Calculated properties

trigonal CoPt2Al (P3m1, no. 156), at 10 GPa by MACE-MPA-0 (machine-learned potential) → volume 13.6 Å^3/atom
pyrochlore Pb2Ta2O7 (Fd-3m, no. 227), at 6 GPa by MACE-MPA-0 (machine-learned potential) → volume 13.9 Å^3/atom
fcc Ta by DFT-LDA → volume 17.7 Å^3/atom [experiment: Ta (P-421m): volume 18.41 Å³/atom (diffraction)]
cubic LaPbAlTiO6 (F-43m, no. 216) by r2SCAN meta-GGA → volume 11.5 Å^3/atom
trigonal InGa2As3 (P3m1, no. 156), at 1.5 GPa by PET-OMAD-S (machine-learned potential) → volume 24.0 Å^3/atom
Sr2OI2 (Cmmm) by DFT (PBEsol) → volume 29.8 Å^3/atom [experiment: Sr2OI2 (Ibam): volume 31.09 Å³/atom (173 K, diffraction)]
KGdSeTe (R3m), +2.25% biaxial strain in the (0001) plane by DFT (PBE) → volume 34.3 Å^3/atom
B20 PtAl (P2_13, no. 198) by DFT (PBE) → volume 14.9 Å^3/atom
trigonal ordered In0.25Ga0.5Al0.25S (P3m1, no. 156) by PBE+D3(BJ) → volume 22.7 Å^3/atom
monoclinic TiNbN2 (C2/m, no. 12), -1.6% uniaxial strain along [100] by PET-OMAD-S (machine-learned potential) → volume 9.9 Å^3/atom
ScIn2GaO6 (R-3), R-3 order with 100% unlike pairs by SevenNet-0+D3(BJ) (machine-learned potential) → volume 11.9 Å^3/atom
ilmenite NiTiO3, -1.2% uniaxial strain along [1-100] by PET-OMat-S (machine-learned potential) → volume 10.3 Å^3/atom [experiment: unstrained NiTiO3 (R-3): volume 10.11 Å³/atom (diffraction)]